When SrCu2S2 (space group I4/mmm) is calculated with AM05, the K0 is 78 GPa.

When rhombohedral Al₅CuNi (space group R3m) is calculated with PET-OMat-S (machine-learned potential), the K0 is 99 GPa.

When monoclinic MoS₄Zr (space group Cm) is calculated with GFN1-xTB (tight binding) (remark: doubtful: it relaxed to a cell whose proportions differ from the given one's by over 8%), the K0 is 50 GPa.

When cubic ordered Ga₀.₇₅In₀.₂₅Sb (space group P4̄3m) is calculated with GGA-PBEsol, the K0 is 49 GPa.

When Al2AsSb (space group R3m) (at 2 GPa) is calculated with GGA-PBEsol, the K0 is 69 GPa.

When Ga4PAs2Sb (space group Pmm2) is calculated with PET-OMat-S (machine-learned potential), the K0 is 57 GPa.

Measurements on WSi2 (I4/mmm) find a bulk modulus of 222 GPa. We ran SevenNet-0 (machine-learned potential) on beta-tungsten disilicide and found that its K0 is 217 GPa.

Experimentally, SrO (Fm-3m) has a bulk modulus of 89.28 GPa (298 K, isothermal). We ran MACE-MPA-0 (machine-learned potential) on rock-salt SrO (space group Fm-3m) and found that its K0 is 86 GPa.

We ran LDA on cubic BiSn (space group Fm3̄m) and found that its K0 is 58 GPa.

We ran MACE-MPA-0 (machine-learned potential) on monoclinic GeIr₂Pt₂Si₃ (space group Pm) and found that its K0 is 192 GPa.

When orthorhombic ordered Cd₀.₅Zn₀.₅P₂ (space group F222) is calculated with GGA-PBE, the K0 is 51 GPa.

In the lab, HfN (rock salt, Fm-3m) at ambient pressure shows a bulk modulus of 306 GPa (from single-crystal elastic constants). We ran CHGNet 0.3.0 (machine-learned potential) on rock-salt hafnium mononitride (space group Fm3̄m) (10 GPa) and found that its K0 is 258 GPa.

We ran EAM (force field) on rhombohedral Co₃CuNi (space group R3m) and found that its K0 is 163 GPa.

In experiments on PdTe2 (P-3m1), the bulk modulus is 102 GPa (trigonal CdI2 type, high-pressure X-ray diffraction). When merenskyite (palladium ditelluride) is calculated with PBE+D3(BJ), the K0 is 73 GPa.

When trigonal AgAuCuIn (space group P3m1) is calculated with PET-MAD-S 1.6 (machine-learned potential), the K0 is 95 GPa.

When Ba2PbSnO6 (space group Fm-3m) is calculated with r²SCAN, the K0 is 125 GPa.

When Li3BIn (space group Pm-3m) (on the lattice of Sc3BIn) is calculated with GGA-PBE, the K0 is 10 GPa.

When cubic PdSe (palladium(II) selenide) (space group Fm3̄m) is calculated with GGA-PBE, the K0 is 106 GPa.

When tetragonal AgAsPb (space group P4₂/mmc) is calculated with GGA-PBEsol, the K0 is 46 GPa.

In the lab, Be (P63/mmc) shows a bulk modulus of 119 GPa (isothermal). We ran GGA-PBEsol on hexagonal Be (beryllium) (space group P6₃/mmc) and found that its K0 is 124 GPa.

When Mg2SnGeO6 (space group R3) is calculated with SevenNet-0 (machine-learned potential), the K0 is 149 GPa.

When tetragonal As₂P₂Zn₄Zr (space group P4/mmm) is calculated with GGA-PBEsol, the K0 is 85 GPa.

We ran MACE-MPA-0 (machine-learned potential) on monoclinic Ge₂Ni₃PdSi₂ (space group Pm) and found that its K0 is 140 GPa.

We ran GFN1-xTB (tight binding) on trigonal MoS₃SeTi (space group P3m1) (remark: doubtful: it relaxed to a cell whose proportions differ from the given one's by over 8%) and found that its K0 is 52 GPa.

When Zr (P63/mmc) is measured, the bulk modulus is 89.24 GPa (298 K). When face-centered cubic zirconium is calculated with GGA-PBEsol, the K0 is 96 GPa.

When trigonal GeNb₂O₆ (space group P3̄m1) is calculated with SevenNet-0 (machine-learned potential), the K0 is 162 GPa.

We ran PET-OMat-S (machine-learned potential) on PtCoNi2Si4 (space group Pm) and found that its K0 is 175 GPa.

When rhombohedral B₃C₃Ca (space group R3m) is calculated with GGA-PBEsol, the K0 is 142 GPa.

We ran PET-MAD-S 1.6 (machine-learned potential) on rhombohedral ordered Ga₀.₈Al₀.₂Sb (space group R3m) and found that its K0 is 49 GPa.

When triclinic CuF₁₂NiRh₂ (space group P1̄) is calculated with PET-OMat-S (machine-learned potential), the K0 is 37 GPa.

Experimentally, W (Im-3m) has a bulk modulus of 311 GPa (293 K). We ran GGA-PBEsol on W (space group Im-3m) and found that its K0 is 324 GPa.

We ran CHGNet 0.3.0 (machine-learned potential) on cubic LaPb₃ (space group Pm3̄m) (constrained to the LaIn₃ lattice) and found that its K0 is 82 GPa.